Ru4ZrGe3 in Im-3m, #229 | PBEsol | calculated E_g: 0.00 eV
WIr5Al4 in P4/mmm | PBEsol (remark: without LO-TO splitting) | ω_max(Γ): 444 cm^-1
Ti4GaSn in C2/m, #12 | rev-vdW-DF2 | E_f: -0.34 eV/atom
KSe4S4 in I-4 | r²SCAN+D4 | density of states within about 0.4 eV of the Fermi energy: 0.391 states/eV per atom
WMo5Al2 in P-4m2 | SOGGA11 | density of states within about 0.2 eV of the Fermi energy: 0.460 states/eV per atom
Sr2Zn2In2CdGa3 in C2, #5 | PET-OMat-S (machine-learned potential) | V/N: 24.3 Å³/atom
Sr2SbSnP in P21/m, #11 | rMS-RPBEl (remark: doubtful: it includes the strain energy of another functional's geometry) | E_f: -0.79 eV/atom
Zn4InGaO7 in P63/mmc, #194, (11-20) biaxial strain, ε = -2.4% | PBE0 | calculated E_g: 3.53 eV [observed: Zn4InGaO7 (amorphous): optical gap 2.85 eV (298 K, nominal target composition, film Zn content differs, Tauc plot)]
Hg2GeTe4 in I-42m, #121 | HLE17 | hole effective mass m_h* harmonically averaged over directions: 0.249 m0 [observed: Hg2GeTe4 (I-4): hole mass 0.21 m_e (polycrystal, 323 K, density-of-states mass from Seebeck and Hall data)]
LuInV2O8 in I-4 | AM05+U | V/N: 11.2 Å³/atom
half-Heusler ZrRhSb | PBEsol+SOC | V/N: 20.4 Å³/atom
MgZnSe2 in P-4m2 | LDA | V/N: 24.0 Å³/atom
FeB-type zirconium monogermanide | r2SCAN | V/N: 18.8 Å³/atom
WRhCu2 in P4/mmm, #123 | SCAN | E_f: 0.33 eV/atom
layered lithium cobalt dioxide in R-3m, #166, uniaxially strained by +3.6% along [1-100] | r2SCAN | average transverse strain: -0.753 %
Mg4ZnAl in I422, #97 | HSE06 | wavenumber of the lowest-lying optical phonon at the Brillouin zone centre (negative if imaginary): 106.2 cm^-1
Sc3In3GaN7 in R3m, #160 | r2SCAN | calculated smallest direct gap: 1.819 eV
NbPt3 in Pm-3m, #221 | r2SCAN | V/N: 15.7 Å³/atom [observed: NbPt3 (P21/m): volume 15.35 Å³/atom (diffraction)]
Cs2HfCl4Br2 in C2/m, #12 | HSE06 | calculated smallest direct gap: 5.091 eV
Ta10MoW in C2/m | EAM (force field) | Voigt–Reuss–Hill shear modulus: 77.26 GPa | isotropic Young's modulus in the Voigt–Reuss–Hill (VRH) scheme: 206.2 GPa | highest zone-center phonon frequency of the computed cell: 200.5 cm^-1 | alloy formation enthalpy from the P2/m parent compounds Ta5Mo and Ta5W: 0.579 meV per atom | Poisson's ratio (Hill): 0.334 | longitudinal wave velocity of the polycrystalline aggregate: 4.341 km/s
Ag5Pd in R32 | PBEsol | wavenumber of the lowest-lying optical phonon at the Brillouin zone centre (negative if imaginary): 74.60 cm^-1
Ti4GaGe in P-6m2, on the lattice of Ti4GaSn | HLE17 | calculated E_g: 0.00 eV
CaEu2Zn2Ga in I4mm, #107 | PBEsol | bulk elastic modulus: 41 GPa
Cu5Si in P-62m, -2% uniaxial strain along [11-20] | HSE06 | V/N: 12.0 Å³/atom
NaGaS2 in I-42d, #122 | r2SCAN | static relative permittivity: 7.9
CrFe4Pd in F-43m, #216 | r²SCAN+SOC | net magnetization: 2.56 μB per atom
ordered HgS0.8Te0.2 in R3m, #160 | Stillinger-Weber (force field) | V/N: 26.6 Å³/atom
Sc2S2Te in P-3m1, #164 | optB88-vdW | wavenumber of the lowest-lying optical phonon at the Brillouin zone centre (negative if imaginary): 79.08 cm^-1
SrIrCd2 in Cm, #8 | PBEsol | V/N: 24.9 Å³/atom
Fe3GaGe2 in Cmmm, #65 | HISS | density of states within about 0.4 eV of the Fermi energy: 0.306 states/eV per atom | spin polarization P close to the Fermi level: -2.71 % | max. atomic spin moment m_s: 2.900 Bohr magnetons
BaCaPF in P4/nmm, #129 | SevenNet-l3i5+D3(BJ) (machine-learned potential) | wavenumber of the lowest-lying optical phonon at the Brillouin zone centre (negative if imaginary): 43.34 cm^-1
YLaInSn in F-43m, #216, keeping the CaLaInSn lattice | BEEF-vdW | density of states within about 0.2 eV of the Fermi energy: 0.870 states/eV per atom | avg. Fermi velocity v_F: 3.994 10⁵ m/s